Na2Mo3F20 (P-3, no. 147) by r2SCAN+U+rVV10 -> net magnetization 0.00 μ_B/atom
LiY2SbO6 (R3, no. 146) by DFT-r2SCAN -> density 5.12 g cm⁻³, E_hull (compound itself excluded from the hull) 117 meV/atom, atomization energy per atom 5.74 eV per atom
D022 TaAl3 (I4/mmm), (112) surface by DFT-r2SCAN -> work function Φ 4.36 eV; vs expt.: TaAl3 (phase not stated): work function 3 eV (1500 K, approximate)
CaMnO2 (R-3m), (10-14) surface by r2SCAN+U -> specific surface energy 0.74 J/m^2
GeW2AsSe4 (P-6, no. 174) by DFT-r2SCAN -> net magnetization 0.00 μ_B/atom
TaW2 (Cmcm, no. 63) by DFT-r2SCAN -> density 18.44 g cm⁻³, E_hull (compound itself excluded from the hull) 30 meV/atom, atomization energy per atom 8.05 eV per atom, electronic DOS g(EF) 0.44 per eV per atom
LiRhAl2 (P-3m1, no. 164) by DFT-r2SCAN -> heat of formation -0.64 eV per atom
Cr2AlB2 (Cmmm, no. 65) by DFT-r2SCAN -> bulk elastic modulus 206 GPa
bismuth vanadium tetraoxide (P21/c, no. 14) by DFT-r2SCAN -> V/N 14.8 Å3/atom; vs expt.: BiVO4 (Pbcn): volume 13.46 Å³/atom (diffraction)
CaIr (P63/mmc, no. 194) by DFT-r2SCAN -> bulk elastic modulus 85 GPa
Sr3C4Te (C2/m) by DFT-r2SCAN -> shear modulus 14 GPa, E-modulus 38 GPa
LiCaLaWO6 (P21, no. 4) by DFT-r2SCAN -> heat of formation -3.01 eV per atom